Crystal, Symmetry, System, Method, Remark, Result, observed
alpha-LiAlO2, -, -1% (0001) biaxial strain, PBE+D3(BJ), -, volume per atom 7.9 Å3/atom, "unstrained LiAlO2 (P41212): volume = 10.43 Å³/atom (345 K, diffraction)"
Al8Te2Se5S, Pm, "ε_[100] = +4.5%, uniaxial", PBE+D3(BJ), -, calculated band gap 0.76 eV, -
In2GaAlS6, R3, -, DFT (PBEsol), -, bulk modulus K 89 GPa, -
α-Ti3C2Al, -, -, DFT (PBE), doubtful: it includes the strain energy of another functional's geometry, enthalpy of formation -0.81 eV/atom, -